Formula & Symmetry & Case & lab value & Method & Remark & Result \\
\hline
TaSiC2 & P63mc & (10-10) surface, 13.9 Å film & - & DFT (PBE) & - & vacuum work function 4.0 eV \\
trigonal GaInSeTe & P3m1, no. 156 & arsenic at the selenium position (next to 3 In), sublattice concentration 1/8 & - & PBE+D3(BJ) & doubtful: the moment doesn't fit the electron count, so bands are partly filled on this k-mesh & calculated HOMO-LUMO gap 0.000 eV \\
orthorhombic CdZn₃Se₂STe & Pmm2, no. 25 & - & - & r2SCAN meta-GGA & doubtful & mh* (harmonic average over directions) 0.282 m0 \\
Mg5SSe3Te & Imm2 & (100) surface, 6.4 Å film & - & TPSS & - & ionization energy 5.4 eV \\
cubic Li₃NaH₄ & Pm3̄m, no. 221 & neutral missing lithium atom, 32 atoms per supercell, pure elements as reference & - & r2SCAN meta-GGA & - & E_f 3.3 eV \\
trigonal Al₂W₃Ti₃C₄ & P3̄m1, no. 164 & - & - & DFT-LDA & - & electronic density of states near the Fermi level (within about 0.4 eV) 0.418 states/eV per atom \\
1T-NiTe2 & P-3m1 & (10-10) surface, 6.7 Å film & NiTe2 (P-3m1): work function 4.5 eV (single crystal, (0001) face, 300 K, low-energy cutoff in two-photon photoemission) & DFT (PBEsol) & - & vacuum work function 5.0 eV \\
Ge2CO2 & I-4m2 & - & - & DFT-LDA & doubtful: differences from other cells or methods may come from unequal k-meshes, smearings or other settings & mh* (harmonic average over directions) 0.631 m0 \\
rock-salt ZrC & Fm3̄m, no. 225 & - & a = 4.689 Å (NaCl type), density 6.7 g/cm³ (ceramic, bulk density) & DFT (PBE) & - & length of lattice vector a 4.701 Å; density 6.599 g cm⁻³; mean NN distance 2.351 Å; shortest nearest-neighbor distance 2.351 Å \\
orthorhombic Ta₃ZrSi₂ & Pmc2₁, no. 26 & neutral zirconium on the tantalum site (next to 4 Si, 7 Ta and 4 Zr), 24 atoms per supercell, pure elements as reference & - & DFT (PBE) & - & E_f -0.3 eV \\
monoclinic NiPbI₄ & C2/m, no. 12 & atomically thin sheet, 1L & - & DFT-LDA & doubtful & average electron effective mass 1.00 m0 \\
trigonal AlGaIn₄N₆ & P3m1, no. 156 & - & - & r2SCAN meta-GGA & - & calculated largest gap near EF 0.551 eV; calculated HOMO-LUMO gap 0.551 eV \\
B20 CoGe & P213 & (001) surface, 4.6 Å film & - & DFT (PBE) & doubtful: it includes the strain energy of another functional's geometry & surface formation energy 1.2 J/m² \\
ZrTiSe4 & P2/m & sheet, 1 layer & - & vdW-DF-C09 & doubtful & vacuum work function 5.4 eV \\
Sn2SSe & Amm2 & - & - & rev-vdW-DF2 & - & calculated Eg (direct) 0.779 eV \\
cubic ReCs₂Cl₆ & Fm3̄m, no. 225 & selenium at the chlorine position, sublattice concentration 1/24 & - & rSCAN & - & total spin magnetic moment of the cell 11 Bohr magnetons; largest local spin magnetic moment μ_spin 2.433 Bohr magnetons \\
β-Si3N4 & P63/m & (0001) surface, 5.8 Å film & Si3N4 (amorphous): electron affinity 2.1 eV & DFT (PBE) & - & electron affinity 3.8 eV \\
rhombohedral GeSi₁₃ & R3m, no. 160 & neutral missing silicon atom (site 2 of 13), 42-atom simulation cell, Si-rich chemical potentials & - & DFT (PBE) & - & E_f 3.5 eV \\
3R-MoS2 & R3m & sheet, 2 layers & MoS2 (P63/mmc): electron affinity 4 eV & r2SCAN+rVV10 & doubtful & electron affinity 4.3 eV \\
monoclinic PdPtGe₂ & P2₁/m, no. 11 & (010) face, slab thickness = 5.5 Å & - & DFT (PBEsol) & - & mean NN distance 2.457 Å; z_max − z_min of the slab's atomic positions 3.601 Å; shortest nearest-neighbor distance 2.435 Å \\
monoclinic InScY₂N₄ & C2/m, no. 12 & neutral missing indium atom, 32 atoms per supercell, pure elements as reference & - & r2SCAN meta-GGA & doubtful: it includes the strain energy of another functional's geometry & E_f 5.6 eV \\
TaGe₂ & - & thin film exposing the (0001) face, thickness of about 11 Å, with substitution of the outermost Ge by Al & - & DFT (PBEsol) & - & mean NN distance 2.635 Å; height difference Δz between the highest and lowest atoms 9.299 Å; separation between a replacement atom and the closest atom in the rest of the thin film 2.716 Å \\
tetragonal Ge₂SiN₄ & I4̄2d, no. 122 & neutral missing silicon atom, 28-atom host supercell & - & DFT (PBE) & - & avg. 1NN radial relaxation around the defect (+ outward, − inward) 0.079 Å; largest displacement magnitude among host-lattice atoms 0.135 Å \\
Sc3InN4 & I4/mmm & neutral Sc-on-In antisite, 32-atom cell, from the pure elements & - & DFT (PBE) & doubtful: it includes the strain energy of another functional's geometry & E_f -4.9 eV \\